{"formula": "monoclinic Li2VO(P2O7)", "sg": "No. 14", "xc": "r2SCAN+U", "volume [Å³/atom]": 10.9}
{"formula": "tetragonal Mn9Au31", "sg": "No. 83", "xc": "r²SCAN", "volume [Å³/atom]": 17.0, "measured": "volume = 15.88 Å³/atom (diffraction)"}
{"formula": "hexagonal TiMnSi", "sg": "No. 189", "xc": "r²SCAN", "volume [Å³/atom]": 14.3}
{"formula": "monoclinic Rb2Pu3RuO12", "sg": "No. 3", "xc": "r²SCAN", "volume [Å³/atom]": 17.5}
{"formula": "rhombohedral Li8NpTe6", "sg": "No. 148", "xc": "r2SCAN+rVV10", "volume [Å³/atom]": 24.9}
{"formula": "C13H11BrF3NO4", "sg": "P-1", "xc": "r2SCAN+rVV10", "volume [Å³/atom]": 10.4}
{"formula": "cubic TiRuIrGa", "sg": "No. 216", "xc": "r²SCAN", "volume [Å³/atom]": 14.0}
{"formula": "rhombohedral Fe4Rh", "sg": "No. 166", "xc": "r²SCAN", "volume [Å³/atom]": 12.4}
{"formula": "C15H13Cl2N3O5Pt", "sg": "P-1", "xc": "r2SCAN+rVV10", "volume [Å³/atom]": 10.4}
{"formula": "orthorhombic W2RuB2", "sg": "No. 58", "xc": "r²SCAN", "volume [Å³/atom]": 11.1}
{"formula": "hexagonal Mg6NiBi2", "sg": "No. 189", "xc": "r²SCAN", "volume [Å³/atom]": 22.4}
{"formula": "Ta2CrCo3", "sg": "R-3m", "xc": "r²SCAN", "volume [Å³/atom]": 13.1}
{"formula": "trigonal K3ThPa2O9", "sg": "No. 164", "xc": "r²SCAN", "volume [Å³/atom]": 17.1}
{"formula": "Ca3Pd7As4", "sg": "C2/m", "xc": "r²SCAN", "volume [Å³/atom]": 18.1}
{"formula": "orthorhombic Ag5Au2Ge", "sg": "No. 55", "xc": "r²SCAN", "volume [Å³/atom]": 17.4}
{"formula": "orthorhombic Y5In", "sg": "No. 38", "xc": "r²SCAN", "volume [Å³/atom]": 31.0}
{"formula": "orthorhombic AgPdO2", "sg": "No. 53", "xc": "r²SCAN", "volume [Å³/atom]": 13.5}
{"formula": "orthorhombic Mn5Ni", "sg": "No. 38", "xc": "r²SCAN", "volume [Å³/atom]": 13.4}
{"formula": "SrMg11Ni", "sg": "C2/m", "xc": "r²SCAN", "volume [Å³/atom]": 23.1}
{"formula": "NaTl2CeI6", "sg": "R3", "xc": "r2SCAN+U", "volume [Å³/atom]": 45.4}
{"formula": "orthorhombic CsAgCu2Br4", "sg": "No. 23", "xc": "r2SCAN+rVV10", "volume [Å³/atom]": 31.2}
{"formula": "triclinic Y5Co2Au2", "sg": "No. 2", "xc": "r²SCAN", "volume [Å³/atom]": 23.2}
{"formula": "monoclinic Y6GeC2Se3", "sg": "No. 12", "xc": "r²SCAN", "volume [Å³/atom]": 21.8}
{"formula": "orthorhombic Cs2CoVSe4", "sg": "No. 70", "xc": "r2SCAN+rVV10", "volume [Å³/atom]": 31.6}
{"formula": "CsHg", "sg": "P-1", "xc": "r²SCAN", "volume [Å³/atom]": 48.8}
{"formula": "tetragonal scandium niobate (ScNbO4)", "sg": "No. 88", "xc": "r²SCAN", "volume [Å³/atom]": 10.9}
{"formula": "Rb2N2F", "sg": "C2/m", "xc": "r²SCAN", "volume [Å³/atom]": 21.9}
{"formula": "tetragonal Rb2AuNpO6", "sg": "No. 139", "xc": "r²SCAN", "volume [Å³/atom]": 16.5}
{"formula": "monoclinic CaYIn2Te4", "sg": "No. 10", "xc": "r2SCAN+rVV10", "volume [Å³/atom]": 32.1}
{"formula": "Li3YBi2", "sg": "P-3m1", "xc": "r²SCAN", "volume [Å³/atom]": 22.7}
{"formula": "triclinic C9H5ClN2OS", "sg": "No. 2", "xc": "r2SCAN+rVV10", "volume [Å³/atom]": 11.7, "measured": "volume = 12.66 Å³/atom (diffraction)"}
{"formula": "triclinic AlPSe2S2", "sg": "No. 1", "xc": "r2SCAN+rVV10", "volume [Å³/atom]": 24.0}